{"compound": "InPt5", "space_group": "Cmmm", "method": "optB88-vdW", "near-Fermi-level density of states (DOS, window half-width ≈ 0.2 eV) [states/eV per atom]": 0.933}
{"compound": "AlNaSe2", "space_group": "I-42d", "system": "(110) surface plane, t_film = 11.7 Å", "method": "PET-OMat-S (machine-learned potential)", "surface energy per unit area [J/m^2]": 0.38}
{"compound": "MgSiO3 post-perovskite", "space_group": "Cmcm", "system": "Ti substituting for Mg, 1 in 10", "method": "HSE", "a-axis lattice constant [Å]": 2.685, "lattice parameter b [Å]": 9.165, "cell parameter along the c axis [Å]": 6.646, "average of the 8 shortest interatomic distances from the doping site [Å]": 2.233, "change in average atomic volume [%]": 1.101}
{"compound": "Ru5Cr", "space_group": "P1", "method": "SOGGA", "volume [Å³ per atom]": 12.9}
{"compound": "ramsdellite TiO2", "space_group": "Pnma", "system": "Pb substituting for Ti, 1 in 8", "experiment": "undoped TiO2 (anatase, I41/amd): band gap 3.2 eV", "method": "r2SCAN+rVV10", "computed width of the largest electronic gap close to EF [eV]": 2.509, "computed ε(lowest unoccupied) − ε(highest occupied) [eV]": 2.509}
{"compound": "Zr2ScP", "space_group": "Cmcm", "method": "PET-MAD-S 1.6 (machine-learned potential)", "volume [Å³ per atom]": 20.1}
{"compound": "AlRuMo", "space_group": "I4mm", "system": "(110) surface plane, t_film = 8.3 Å", "method": "LDA", "remark": "doubtful: it includes the strain energy of another functional's geometry", "surface energy per unit area [J/m^2]": 2.75}
{"compound": "Sn4AuK3", "space_group": "Pmmn", "system": "Sb atom occupying a Sn lattice site (site 2 of 2), 1 of 16 replaced", "method": "HSE", "remark": "doubtful", "computed width of the largest electronic gap close to EF [eV]": 0.346}
{"compound": "VGeSb", "space_group": "P4/nmm", "method": "PET-OMat-S (machine-learned potential)", "formation energy from the elements [eV/atom]": -0.16}
{"compound": "Hg3BeS4", "space_group": "P-43m", "method": "rMGGAC", "E_onset (α = 10 μm⁻¹) [eV]": 2.830, "optical reflectivity at a wavelength of 589 nm [%]": 21.73, "optical constant n at 589 nm": 2.725, "589 nm extinction coefficient": 0.226, "optical constant n at 193 nm": 2.158, "193 nm extinction coefficient": 1.317}
{"compound": "NbZr2CN2", "space_group": "I4/mmm", "system": "(001) surface plane, t_film = 13.7 Å", "method": "r2SCAN+rVV10", "E_vac − EF [eV]": 2.39}
{"compound": "quartz-type germanium dioxide", "system": "Fe atom occupying a Ge lattice site, 1 of 9 replaced", "experiment": "undoped GeO2 (hexagonal, quartz type, P3121): band gap 6.6 eV", "method": "DD-r2SCANH", "computed width of the largest electronic gap close to EF [eV]": 3.876, "computed ε(lowest unoccupied) − ε(highest occupied) [eV]": 3.876, "net spin magnetic moment per cell [μ_B]": 4, "maximum atom-resolved spin moment [μ_B]": 3.491}
{"compound": "Sc4RhPd2Ag", "space_group": "R-3m", "method": "r²SCAN", "formation energy from the elements [eV/atom]": -0.80}
{"compound": "Zr3Co2Si4", "space_group": "C2/m", "system": "Hf atom occupying a Zr lattice site (8-fold site), dopant: Hf, 11.1%", "method": "r²SCAN", "near-Fermi-level density of states (DOS, window half-width ≈ 0.4 eV) [states/eV per atom]": 0.565}
{"compound": "1T-niobium disulfide", "system": "Zn atom occupying a Nb lattice site, 1 of 9 replaced", "method": "r2SCAN-L", "remark": "doubtful: it includes the strain energy of another functional's geometry", "substitution energy E_sub [eV]": 2.46}
{"compound": "Ir3Zr5", "space_group": "P63/mcm", "system": "Ru atom occupying an Ir lattice site, 1 of 12 replaced", "method": "HSE", "remark": "doubtful: it includes the strain energy of another functional's geometry", "substitution energy E_sub [eV]": 0.94}
{"compound": "TiZnCu2S4", "space_group": "Pmn21", "method": "r²SCAN", "formation energy from the elements [eV/atom]": -0.91}
{"compound": "Cs2ZrO3", "space_group": "Cmcm", "system": "Ti substituting for Zr, 1 in 6", "method": "r2SCAN+D3(BJ)", "substitution energy E_sub [eV]": 0.49}
{"compound": "Al2Mn2V3", "space_group": "R-3m", "system": "neutral vanadium-site vacancy (4-fold site), relative to the pure elements, supercell of 28 atoms", "method": "PET-OMat-S (machine-learned potential)", "formation energy E_f [eV]": 1.58}
{"compound": "Al2AgAu2Sr", "space_group": "P-3m1", "method": "r2SCAN+rVV10", "remark": "doubtful: it includes the strain energy of another functional's geometry", "formation energy from the elements [eV/atom]": -0.55}
{"compound": "Ga2Al3N5", "space_group": "C2/m", "system": "(001) surface, 9.2 Å film", "method": "HSE", "ionization potential (IP) [eV]": 5.45}
{"compound": "post-perovskite MgGeO3", "space_group": "Cmcm", "system": "P substituting for Ge, 1 in 6", "method": "r²SCAN", "a-axis lattice constant [Å]": 2.838, "lattice parameter b [Å]": 9.387, "cell parameter along the c axis [Å]": 6.938, "average of the 6 shortest interatomic distances from the doping site [Å]": 1.745, "change in average atomic volume [%]": 1.579}
{"compound": "CoPTe", "space_group": "Pmn21", "system": "(100) surface plane, t_film = 3.6 Å", "method": "r²SCAN", "E_vac − EF [eV]": 4.65}
{"compound": "Pd2P", "space_group": "Fm-3m", "system": "(110) surface plane, t_film = 10.0 Å", "method": "GGA-PBEsol", "near-Fermi-level density of states (DOS, window half-width ≈ 0.2 eV) [states/eV per atom]": 0.677}
{"compound": "ordered AlP0.25As0.75", "space_group": "I-42m", "system": "neutral Al antisite on the P site, calculated in a cell of 64 atoms", "method": "SCAN+rVV10", "net spin magnetic moment per cell [μ_B]": 1.997, "maximum atom-resolved spin moment [μ_B]": 0.164}
{"compound": "Ti2Ge", "space_group": "P-62m", "system": "(10-10) surface plane, t_film = 11.9 Å", "method": "HSE", "remark": "doubtful: it includes the strain energy of another functional's geometry", "surface energy per unit area [J/m^2]": 2.38}
{"compound": "Ti2HfGeO8", "space_group": "Cm", "system": "In atom occupying a Ti lattice site (5-fold site), 1 of 6 replaced", "method": "HSE", "a-axis lattice constant [Å]": 12.37, "lattice parameter b [Å]": 3.833, "cell parameter along the c axis [Å]": 6.611, "average of the 5 shortest interatomic distances from the doping site [Å]": 2.137, "change in average atomic volume [%]": 2.809}
{"compound": "Ni3VZr2", "space_group": "R-3m", "system": "neutral Ni antisite on the vanadium site, relative to the pure elements, supercell of 24 atoms", "method": "PET-OMat-S (machine-learned potential)", "formation energy E_f [eV]": -0.69}
{"compound": "GaZr2N", "space_group": "R3m", "method": "GGA-PBEsol", "volume [Å³ per atom]": 15.8}
{"compound": "Ba2S", "space_group": "P4/nmm", "system": "neutral interstitial N atom, calculated in a cell of 24 atoms", "method": "HLE17", "near-Fermi-level density of states (DOS, window half-width ≈ 0.4 eV) [states/eV per atom]": 0.788}
{"compound": "Y2CSe", "space_group": "P63/mmc", "system": "Sb atom occupying a Se lattice site, 1 of 8 replaced", "method": "HSE", "substitution energy E_sub [eV]": 3.36}
{"compound": "OsRb2O4", "space_group": "I-42m", "system": "(101) surface plane, t_film = 10.2 Å", "method": "MS1", "remark": "doubtful: it includes the strain energy of another functional's geometry", "surface energy per unit area [J/m^2]": 0.12}